DFT results

Q: What does vdW-DF2 give for monoclinic AsCu4KS4 in P2_1 (remark: it relaxed far from the starting structure)?
A: The a-axis length is 6.725 angstrom, the b-axis length is 6.764 angstrom, the length of lattice vector c is 10.267 angstrom and the β angle is 103.48 deg.

Task: estimate the HSE06+D3 result for wurtz-stannite CdCu2S4Si.
Answer: a-axis length 7.538 angstrom, b-axis length 6.392 angstrom and length of lattice vector c 6.192 angstrom
In the lab, it shows a = 7.6, b = 6.48, c = 6.25 Å (diffraction, on the paper's own axes).

Q: What does AM05 give for Cr2AlC MAX phase in P63/mmc?
A: The a-axis length is 2.806 angstrom and the length of lattice vector c is 12.611 angstrom.
In experiments on Cr2AlC (P63/mmc), a = 2.86, c = 12.8 Å.

Task: estimate the HSE06 hybrid DFT result for monoclinic I5LaO16V in P2_1/c.
Answer: a-axis length 7.564 angstrom, b-axis length 18.159 angstrom, length of lattice vector c 12.729 angstrom and β angle 124.20 deg

Task: estimate the DFT (PBE) result for trigonal barium nickel tantalate (Ba3NiTa2O9) in P-3m1.
Answer: a-axis length 5.797 angstrom and length of lattice vector c 7.134 angstrom
In the lab, it shows a = 5.755, c = 7.075 Å (1:2 ordered hexagonal perovskite).

Task: estimate the vdW-DF3-opt2 result for B2 IrZr.
Answer: a-axis length 3.285 angstrom
In the lab, IrZr (Pm-3m) shows a = 3.318 Å (B2).

Task: estimate the vdW-DF3-opt2 result for cubic terbium nitride (TbN) in Fm-3m.
Answer: a-axis length 4.911 angstrom
Experiment gives TbN (Fm-3m) a = 4.933 Å (NaCl type).

Task: estimate the r2SCANh result for C15 Mo2Zr in Fd-3m.
Answer: a-axis length 7.580 angstrom
Experiment gives it a = 7.598 Å (Laves).

Q: What does PBE+D3 give for rhombohedral lithium nitrate (LiNO3) in R-3c?
A: The a-axis length is 4.705 angstrom and the length of lattice vector c is 15.103 angstrom.
When LiNO3 (R-3c) is measured, a = 4.68, c = 15.23 Å (G0_1 type).

Task: estimate the HSE06+D3 result for monoclinic NaO4V2 in C2/c.
Answer: a-axis length 11.496 angstrom, b-axis length 5.754 angstrom, length of lattice vector c 4.991 angstrom and β angle 107.96 deg

Task: estimate the B3LYP result for 8H hexagonal perovskite Ba4LiO12Ta3.
Answer: a-axis length 5.852 angstrom and length of lattice vector c 19.350 angstrom
Experimentally, it has a = 5.802, c = 19.085 Å (8H perovskite).

Task: estimate the revTPSS result for alpha-PtTi.
Answer: a-axis length 4.582 angstrom, b-axis length 2.746 angstrom and length of lattice vector c 4.827 angstrom
In the lab, it shows a = 4.59 Å (powder, X-ray diffraction, on the paper's own axes).

Q: What does vdW-DF-cx give for half-Heusler HfPdSn?
A: The a-axis length is 6.285 angstrom.
Experimentally, HfPdSn (F-43m) has a = 6.299 Å (diffraction).

Task: estimate the rev-vdW-DF2 result for monoclinic potassium lead chloride (KPb2Cl5) in P2_1/c (remark: it relaxed far from the starting structure).
Answer: a-axis length 8.832 angstrom, b-axis length 7.914 angstrom, length of lattice vector c 12.500 angstrom and β angle 90.03 deg

Task: estimate the DFT (PBEsol) result for FeB-type PtY.
Answer: a-axis length 6.956 angstrom, b-axis length 4.476 angstrom and length of lattice vector c 5.505 angstrom

Task: estimate the r2SCAN meta-GGA result for Ce3Al in P63/mmc.
Answer: a-axis length 6.771 angstrom and length of lattice vector c 5.338 angstrom
Measurements on it find a = 7.04, c = 5.45 Å (hexagonal).